Cu was studied in DFT (PBE), where its lattice constant a equals 3.634 Å, its ρ equals 8.794 g/cc and its average nearest-neighbor distance equals 2.570 Å. Experimentally, it has a = 3.61 Å (cubic) and a density of 8.9 g/cm³ (fcc, 298 K).
rhombohedral LaGaO3 (space group R-3c) (+1.2% biaxial strain in the (0001) plane) was studied in DFT (PBE), where its lattice constant a equals 5.667 Å, its c-axis lattice parameter equals 13.36 Å, its ρ equals 6.879 g/cc, its average nearest-neighbor distance equals 2.101 Å, its minimum first-shell distance around O equals 2.022 Å and its maximum first-shell O–neighbour separation r_max equals 2.022 Å. When unstrained LaGaO3 (high-temperature, LaAlO3 type, R-3c) is measured, a = 5.579, c = 13.54 Å (high-temperature phase, hexagonal axes). When unstrained LaGaO3 (perovskite, Pnma) is measured, the density is 7.208 g/cm³ (from unit-cell volume).
Within DFT (PBEsol), ZrMoN2 (space group P-3m1, no. 164) (-1.5% biaxial strain in the (11-20) plane) is found to have a lattice constant a of 2.912 Å, a c-axis lattice parameter of 5.720 Å, a ρ of 8.397 g/cc, an average nearest-neighbor distance of 2.189 Å, a minimum first-shell distance around Mo of 2.164 Å and a maximum first-shell Mo–neighbour separation r_max of 2.169 Å.
Within r2SCAN meta-GGA, Ru2CoNiSi8 (space group P2/m, no. 10) is found to have a lattice constant a of 6.545 Å, a b-axis length of 3.801 Å, a c-axis lattice parameter of 6.977 Å, a ρ of 5.477 g/cc, an average nearest-neighbor distance of 2.314 Å and a lattice parameter β (conventional cell) of 108.0 °.
ZrTi3O8 (space group Pm) (+1% uniaxial strain along [100]) was studied in DFT (PBEsol), where its lattice constant a equals 6.097 Å, its b-axis length equals 3.803 Å, its c-axis lattice parameter equals 9.091 Å, its ρ equals 2.858 g/cc, its average nearest-neighbor distance equals 1.857 Å and its minimum first-shell distance around Zr equals 1.934 Å.
Within r2SCAN meta-GGA, In4N2PSb (space group Cm, no. 8) (-1% biaxial strain in the (001) plane) is found to have a lattice constant a of 13.43 Å, a b-axis length of 3.779 Å, a c-axis lattice parameter of 7.005 Å, a ρ of 6.036 g/cc, an average nearest-neighbor distance of 2.293 Å and a minimum first-shell distance around Sb of 2.700 Å.
Al2O3 (space group R3m) (+2.4% uniaxial strain along [0001]) was studied in DFT (PBE), where its lattice constant a equals 3.024 Å, its c-axis lattice parameter equals 17.92 Å, its ρ equals 3.579 g/cc, its average nearest-neighbor distance equals 1.888 Å, its minimum first-shell distance around Al equals 1.747 Å and its maximum first-shell Al–neighbour separation r_max equals 2.047 Å. Experiment gives unstrained Al2O3 (phase not stated) a density of 3.99 g/cm³ (298 K, hexagonal).
Cs2TiF6 (space group P-3m1, no. 164) (-2.4% uniaxial strain along [1-100]) was studied in r2SCAN meta-GGA, where its lattice constant a equals 6.108 Å, its c-axis lattice parameter equals 4.997 Å, its ρ equals 4.326 g/cc, its average nearest-neighbor distance equals 2.151 Å, its minimum first-shell distance around F equals 1.881 Å and its maximum first-shell F–neighbour separation r_max equals 1.884 Å. When unstrained Cs2TiF6 (P-3m1) is measured, the density is 4.1 g/cm³. When unstrained Cs2TiF6 (hexagonal, P-3m1) is measured, a = 6.15, c = 4.96 Å (X-ray diffraction).
Within DFT (PBEsol), FeSe (space group P6_3/mmc, no. 194) (no spin) is found to have a lattice constant a of 3.516 Å, a c-axis lattice parameter of 5.142 Å, a ρ of 8.135 g/cc and an average nearest-neighbor distance of 2.403 Å. In the lab, FeSe (NiAs type, P63/mmc) shows a = 3.61, c = 5.87 Å. In the lab, FeSe (hexagonal, P63/mmc) shows a density of 6.7 g/cm³ (298 K).
Within DFT (PBEsol), t-HfO2 (at 12 GPa) is found to have a lattice constant a of 3.503 Å, a c-axis lattice parameter of 5.010 Å, a ρ of 11.37 g/cc, an average nearest-neighbor distance of 2.054 Å, a minimum first-shell distance around O of 2.054 Å and a maximum first-shell O–neighbour separation r_max of 2.054 Å. Experiment gives HfO2 (tetragonal, P42/nmc) at ambient pressure a density of 10 g/cm³.
Mg3Al2O6 (space group R3m, no. 160) (at 8 GPa) was studied in DFT (PBEsol), where its lattice constant a equals 3.102 Å, its c-axis lattice parameter equals 39.79 Å, its ρ equals 3.349 g/cc, its average nearest-neighbor distance equals 1.892 Å, its minimum first-shell distance around Mg equals 1.897 Å and its maximum first-shell Mg–neighbour separation r_max equals 1.939 Å.
GaSn11 (space group Cm, no. 8) (-2.4% biaxial strain in the (001) plane) was studied in DFT (PBEsol), where its lattice constant a equals 17.75 Å, its b-axis length equals 5.471 Å, its c-axis lattice parameter equals 6.385 Å, its ρ equals 7.461 g/cc, its average nearest-neighbor distance equals 2.917 Å and its minimum first-shell distance around Ga equals 2.777 Å.
Within DFT (PBE), K2TaNbO6 (space group R3m, no. 160) is found to have a lattice constant a of 5.712 Å, a c-axis lattice parameter of 14.03 Å, a ρ of 5.633 g/cc, an average nearest-neighbor distance of 2.100 Å, a minimum first-shell distance around O of 1.925 Å and a maximum first-shell O–neighbour separation r_max of 2.123 Å.
Within r2SCAN meta-GGA, LuBa2Cu3O6 (space group P4/mmm, no. 123) (+0.8% uniaxial strain along [001]) is found to have a lattice constant a of 3.827 Å, a c-axis lattice parameter of 12.01 Å, a ρ of 6.948 g/cc, an average nearest-neighbor distance of 2.070 Å, a minimum first-shell distance around Cu of 1.806 Å and a maximum first-shell Cu–neighbour separation r_max of 1.921 Å. In the lab, unstrained LuBa2Cu3O6 (P4/mmm) shows a = 3.84, c = 11.841 Å (diffraction).
NiN6H12O4 (space group C2/m) (+2.4% uniaxial strain along [010]) was studied in r2SCAN+rVV10, where its lattice constant a equals 10.38 Å, its b-axis length equals 6.741 Å, its c-axis lattice parameter equals 5.750 Å, its ρ equals 1.989 g/cc, its average nearest-neighbor distance equals 1.128 Å and its minimum first-shell distance around H equals 1.020 Å. In experiments on NiN6H12O4 (C2/m), a = 10.628, b = 6.887, c = 5.974 Å (single crystal, 295 K, single-crystal X-ray diffraction, on the paper's own axes). In experiments on unstrained NiN6H12O4 (trans, monoclinic, C2/m), the density is 1.82 g/cm³ (295 K).
Within r2SCAN meta-GGA, WMoPt3Al7 (space group P312, no. 149) (-3% biaxial strain in the (11-20) plane) is found to have a lattice constant a of 4.875 Å, a c-axis lattice parameter of 8.236 Å, a ρ of 10.01 g/cc, an average nearest-neighbor distance of 2.621 Å, a minimum first-shell distance around Al of 2.608 Å and a maximum first-shell Al–neighbour separation r_max of 2.990 Å.